How well do first-principles methods describe KMo3S3 (P63/m)?

Lattice constant c: calculated: DFT (LDA) 4.367 Å; DFT-PBEsol 4.396 Å | expt.: 4.44 Å; 4.407 Å; 4.41 Å; 4.408 Å (Tl2Mo6Se6 type, powder, X-ray diffraction)
Lattice constant a: calculated: DFT-PBEsol 8.723 Å; DFT (LDA) 8.51 Å | expt.: 8.72 Å (Tl2Mo6Se6 type, powder, X-ray diffraction); 8.82 Å; 8.76 Å